Simulation summary

With HSE06, we obtain for ScInSe3 (space group Cmc21, #36) a calculated bandgap of 1.39 eV. Calculations on La2EuB2N4 (space group Immm, #71) with HSE06 yield a calculated bandgap of 0.00 eV. Calculations on TiOI (space group Pmmn, #59) with HSE06 yield a calculated bandgap of 1.74 eV. With HSE06, we obtain for AcBrCl2 (space group Pm, #6) a calculated bandgap of 5.80 eV. Calculations on Ag2ClF2 (space group Fddd, #70) with r²SCAN yield a calculated bandgap of 0.11 eV. With r²SCAN, we obtain for Sr6CuAu2 (space group Pnnm) a calculated bandgap of 0.00 eV. With r²SCAN, we obtain for RbBaAlH6 (space group F-43m, #216) a calculated bandgap of 3.45 eV. With HSE06, we obtain for Sr3NbAs3O (space group Pnma, #62) a calculated bandgap of 1.75 eV. With HSE06, we obtain for Na2TlGdO4 (space group Fmmm, #69) a calculated bandgap of 2.21 eV. With HSE06, we obtain for cubic FeGe a calculated bandgap of 0.00 eV. As measured, FeGe (P213) has a band gap of 0 eV (a metal, no gap). Calculations on Sc4AgInAl2 (space group R-3m, #166) with r²SCAN yield a calculated bandgap of 0.00 eV. With HSE06, we obtain for K2IrCl4F2 (space group I4/mmm, #139) a calculated bandgap of 1.77 eV. Calculations on SrCdGe (space group Pnma) with HSE06 yield a calculated bandgap of 0.00 eV. With HSE06, we obtain for Ca2La3YTe6 (space group C2/m, #12) a calculated bandgap of 0.00 eV. Calculations on Rb4CaPu3O8 (space group R-3m, #166) with HSE06 yield a calculated bandgap of 0.00 eV. With r²SCAN, we obtain for Ag2Mn3S6 (space group C2/m, #12) a calculated bandgap of 0.00 eV. Calculations on Cs2NbCl6 (space group I4/mmm) with HSE06 yield a calculated bandgap of 1.63 eV. Calculations on C12H23BrO3 (space group P-1) with HSE06 yield a calculated bandgap of 5.70 eV. With r²SCAN, we obtain for La2Pd4Pt2Si (space group I4/mmm, #139) a calculated bandgap of 0.00 eV. Calculations on AmOBr3 (space group C2/m, #12) with HSE06 yield a calculated bandgap of 0.00 eV. Calculations on CaEu(CN2)Br2 (space group Cm, #8) with r²SCAN yield a calculated bandgap of 1.33 eV. Calculations on La2BiRhO6 (space group P21/c, #14) with HSE06 yield a calculated bandgap of 2.62 eV. Calculations on BaPd2Al (space group Pmmn, #59) with r²SCAN yield a calculated bandgap of 0.00 eV. With r²SCAN, we obtain for Cs4As2O7 (space group C2, #5) a calculated bandgap of 4.39 eV. With HSE06, we obtain for VOF3 (space group P1) a calculated bandgap of 4.88 eV. With HSE06, we obtain for Ba3Al2O5Cl2 (space group I213, #199) a calculated bandgap of 5.87 eV. Calculations on Na3Tb2DyTe6 (space group C2/m, #12) with r2SCAN+rVV10 (remark: 4f levels left out) yield a calculated bandgap of 1.42 eV. Calculations on ZnGa2Te3S (space group P1) with r2SCAN+rVV10 yield a calculated bandgap of 1.44 eV. With r2SCAN+U+rVV10, we obtain for CsBaNiCl6 (space group I-4m2, #119) a calculated bandgap of 0.00 eV. Calculations on HoPO4 (space group I41/amd) with HSE06 (remark: 4f levels left out) yield a calculated bandgap of 8.06 eV. Calculations on CeAg2HgCl8 (space group P2/m, #10) with r2SCAN+rVV10 yield a calculated bandgap of 0.78 eV. Calculations on LaMgGe (space group P4/nmm) with r²SCAN yield a calculated bandgap of 0.00 eV.